Calculated properties

When HfTiS4 in P-3m1 (+2% biaxial (0001) strain at constant perpendicular cell length) is calculated with revTPSS, the calculated minimum vertical band gap is 0.337 eV.
In the lab, unstrained Rb2PtI6 (Fm-3m) shows a band gap of 1.33 eV (powder). When vacancy-ordered double perovskite rubidium hexaiodoplatinate ((001) in-plane biaxial strain of +1.5%) is calculated with DFT (PBEsol), the calculated minimum vertical band gap is 0.264 eV.